Calculated properties

r2SCAN+rVV10 run on Nb2MnTe6 (space group C2/m) finished: maximum on-site magnetic moment = 3.50 Bohr magnetons, volume magnetization μ_0M = 0.00 T, magnitude of the spin polarization at the Fermi level = 0.00 %, magnetic energy difference ΔE = E_other − E_FM (lowest-energy other order) = -5 meV per magnetic atom
r2SCAN+rVV10 run on Y4CoTe (space group Pnma) finished: maximum on-site magnetic moment = 1.26 Bohr magnetons, volume magnetization μ_0M = 0.00 T, magnitude of the spin polarization at the Fermi level = 0.00 %, magnetic energy difference ΔE = E_other − E_FM (lowest-energy other order) = -44 meV per magnetic atom
r2SCAN0 run on Zr15YCa16O48 (space group P-1) finished: maximum on-site magnetic moment = 0.40 Bohr magnetons, volume magnetization μ_0M = 0.01 T
r2SCAN meta-GGA run on MoInO4 (space group Cmmm) (remark: the magnetic order is undecided) finished: maximum on-site magnetic moment = 0.53 Bohr magnetons, volume magnetization μ_0M = 0.16 T, magnetic energy difference ΔE = E_other − E_FM (lowest-energy other order) = 1 meV per magnetic atom
r2SCAN meta-GGA run on CuMn31N32 (space group I4/mmm) finished: maximum on-site magnetic moment = 3.42 Bohr magnetons, volume magnetization μ_0M = 0.09 T, magnitude of the spin polarization at the Fermi level = 2 %, magnetic energy difference ΔE = E_other − E_FM (lowest-energy other order) = -118 meV per magnetic atom
HSEsol run on CoBaSiO4 (space group P6_3) (remark: the magnetic order is undecided) finished: maximum on-site magnetic moment = 2.48 Bohr magnetons, volume magnetization μ_0M = 0.00 T, magnetic energy difference ΔE = E_other − E_FM (lowest-energy other order) = -2 meV per magnetic atom
r2SCAN+rVV10 run on NiC2O4 (space group P21/c) finished: maximum on-site magnetic moment = 1.65 Bohr magnetons, volume magnetization μ_0M = 0.00 T, magnetic energy difference ΔE = E_other − E_FM (lowest-energy other order) = -30 meV per magnetic atom
r2SCAN meta-GGA run on LaMnGe2 (space group Cmcm) finished: maximum on-site magnetic moment = 3.72 Bohr magnetons, volume magnetization μ_0M = 0.00 T, magnitude of the spin polarization at the Fermi level = 0.00 %, magnetic energy difference ΔE = E_other − E_FM (lowest-energy other order) = -97 meV per magnetic atom
r2SCAN+U run on NiCa2TeO6 (space group P2_1/c) finished: maximum on-site magnetic moment = 1.71 Bohr magnetons, volume magnetization μ_0M = 0.00 T, magnetic energy difference ΔE = E_other − E_FM (lowest-energy other order) = -5 meV per magnetic atom
r2SCAN meta-GGA run on RhFe7 (space group P-6m2) finished: maximum on-site magnetic moment = 2.97 Bohr magnetons, volume magnetization μ_0M = 2.40 T, magnitude of the spin polarization at the Fermi level = 66 %
r2SCAN meta-GGA run on AuPd7 (space group Fm-3m) finished: maximum on-site magnetic moment = 0.37 Bohr magnetons, volume magnetization μ_0M = 0.21 T, magnitude of the spin polarization at the Fermi level = 49 %, magnetic energy difference ΔE = E_other − E_FM (lowest-energy other order) = 6 meV per magnetic atom
r2SCAN meta-GGA run on Al3Ga2O8 (space group C2/m) finished: maximum on-site magnetic moment = 0.17 Bohr magnetons, volume magnetization μ_0M = 0.09 T, magnitude of the spin polarization at the Fermi level = 100 %, magnetic energy difference ΔE = E_other − E_FM (lowest-energy other order) = 5 meV per magnetic atom
r2SCAN+rVV10 run on 4Hc-TaSe2 (space group P6_3mc) (remark: the magnetic order is undecided) finished: maximum on-site magnetic moment = 0.40 Bohr magnetons
r2SCAN+U run on CrHf2O6 (space group P-1) finished: maximum on-site magnetic moment = 1.87 Bohr magnetons, volume magnetization μ_0M = 0.24 T, magnetic energy difference ΔE = E_other − E_FM (lowest-energy other order) = 1 meV per magnetic atom
DFT (PBEsol) run on Nb2Ni4O9 (space group Pbcn) finished: maximum on-site magnetic moment = 1.39 Bohr magnetons, volume magnetization μ_0M = 0.00 T, magnetic energy difference ΔE = E_other − E_FM (lowest-energy other order) = -63 meV per magnetic atom
r2SCAN meta-GGA run on In3Sr7O2 (space group I4/mmm) finished: maximum on-site magnetic moment = 0.44 Bohr magnetons, volume magnetization μ_0M = 0.00 T, magnitude of the spin polarization at the Fermi level = 0.00 %, magnetic energy difference ΔE = E_other − E_FM (lowest-energy other order) = -30 meV per magnetic atom
r2SCAN meta-GGA run on Y3GeO7 (space group C222_1) (remark: the magnetic order is undecided) finished: maximum on-site magnetic moment = 0.42 Bohr magnetons, volume magnetization μ_0M = 0.08 T, magnetic energy difference ΔE = E_other − E_FM (lowest-energy other order) = 0.0 meV per magnetic atom
r2SCAN+rVV10 run on Ti2ZrGe (space group P4_2/n) finished: maximum on-site magnetic moment = 0.77 Bohr magnetons, volume magnetization μ_0M = 0.00 T, magnitude of the spin polarization at the Fermi level = 0.00 %, magnetic energy difference ΔE = E_other − E_FM (lowest-energy other order) = -42 meV per magnetic atom
r2SCAN meta-GGA run on MnHg3Ag8Ge4O16 (space group Imm2) (remark: the magnetic order is undecided) finished: maximum on-site magnetic moment = 3.21 Bohr magnetons, volume magnetization μ_0M = 0.10 T, magnitude of the spin polarization at the Fermi level = 13 %, magnetic energy difference ΔE = E_other − E_FM (lowest-energy other order) = 1 meV per magnetic atom
r2SCAN meta-GGA run on Fe2Y (space group P6_3/mmc) finished: maximum on-site magnetic moment = 2.66 Bohr magnetons, volume magnetization μ_0M = 0.89 T, magnitude of the spin polarization at the Fermi level = 65 %, magnetic energy difference ΔE = E_other − E_FM (lowest-energy other order) = 16 meV per magnetic atom; vs experiment: Fe2Y (Fd-3m): saturation moment per atom 0.967 μB (0 K); Fe2Y (MgCu2 type, Fd-3m): ordered moment 1.77 μB (for Fe)
r2SCAN+rVV10 run on Mn4AlGeC2 (space group P-6m2) finished: maximum on-site magnetic moment = 2.24 Bohr magnetons, volume magnetization μ_0M = 0.00 T, magnitude of the spin polarization at the Fermi level = 0.00 %, magnetic energy difference ΔE = E_other − E_FM (lowest-energy other order) = -20 meV per magnetic atom
r2SCAN+rVV10 run on Zn7OsSm16Sb32 (space group I-42m) (remark: 4f moments left out; the magnetic order is undecided) finished: maximum on-site magnetic moment = 0.57 Bohr magnetons, volume magnetization μ_0M = 0.00 T, magnitude of the spin polarization at the Fermi level = 0.00 %, magnetic energy difference ΔE = E_other − E_FM (lowest-energy other order) = -2 meV per magnetic atom
r2SCAN meta-GGA run on VAc3N5 (space group I4/mcm) finished: maximum on-site magnetic moment = 0.54 Bohr magnetons, volume magnetization μ_0M = 0.08 T, magnitude of the spin polarization at the Fermi level = 90 %, magnetic energy difference ΔE = E_other − E_FM (lowest-energy other order) = 18 meV per magnetic atom
r2SCAN meta-GGA run on DyFeCo3Ga (space group P2/m) (remark: 4f moments left out) finished: maximum on-site magnetic moment = 2.81 Bohr magnetons, volume magnetization μ_0M = 0.00 T, magnitude of the spin polarization at the Fermi level = 0.00 %, magnetic energy difference ΔE = E_other − E_FM (lowest-energy other order) = -14 meV per magnetic atom
r2SCAN meta-GGA run on Al4YGd (space group F-43m) finished: maximum on-site magnetic moment = 7.35 Bohr magnetons, volume magnetization μ_0M = 0.75 T, magnitude of the spin polarization at the Fermi level = 26 %, magnetic energy difference ΔE = E_other − E_FM (lowest-energy other order) = 32 meV per magnetic atom
r2SCAN+rVV10 run on Sn15CoTe16 (space group P1) finished: maximum on-site magnetic moment = 2.29 Bohr magnetons, volume magnetization μ_0M = 0.00 T, magnitude of the spin polarization at the Fermi level = 52 %, magnetic energy difference ΔE = E_other − E_FM (lowest-energy other order) = -13 meV per magnetic atom
r2SCAN meta-GGA run on WCd3Hg8Te8S4 (space group Cm) finished: maximum on-site magnetic moment = 0.34 Bohr magnetons, volume magnetization μ_0M = 0.00 T, magnitude of the spin polarization at the Fermi level = 0.00 %, magnetic energy difference ΔE = E_other − E_FM (lowest-energy other order) = -4 meV per magnetic atom
r2SCAN meta-GGA run on PbGaCo2 (space group Fm-3m) finished: maximum on-site magnetic moment = 0.98 Bohr magnetons, volume magnetization μ_0M = 0.34 T, magnitude of the spin polarization at the Fermi level = 17 %, magnetic energy difference ΔE = E_other − E_FM (lowest-energy other order) = 41 meV per magnetic atom
r2SCAN meta-GGA run on Sn2Mn3 (space group Pnma) (remark: the magnetic order is undecided) finished: maximum on-site magnetic moment = 3.72 Bohr magnetons, volume magnetization μ_0M = 1.34 T, magnitude of the spin polarization at the Fermi level = 51 %, magnetic energy difference ΔE = E_other − E_FM (lowest-energy other order) = 2 meV per magnetic atom; vs experiment: ordered moment 2.3 μB (powder, for Mn, neutron diffraction at low temperature)
DFT (PBEsol) run on SnMgCe (space group Pnma) finished: maximum on-site magnetic moment = 0.98 Bohr magnetons, volume magnetization μ_0M = 0.19 T, magnitude of the spin polarization at the Fermi level = 79 %, magnetic energy difference ΔE = E_other − E_FM (lowest-energy other order) = 14 meV per magnetic atom; vs experiment: ordered moment 1.45 μB (for Ce, 2 K, neutron powder diffraction)
r2SCAN+rVV10 run on Mn2VO5 (space group C2/c) finished: maximum on-site magnetic moment = 3.94 Bohr magnetons, volume magnetization μ_0M = 0.00 T, magnetic energy difference ΔE = E_other − E_FM (lowest-energy other order) = -40 meV per magnetic atom
r2SCAN meta-GGA run on V15Nb16SnO80 (space group Cm) (remark: the magnetic order is undecided) finished: maximum on-site magnetic moment = 0.05 Bohr magnetons, volume magnetization μ_0M = 0.00 T, magnitude of the spin polarization at the Fermi level = 39 %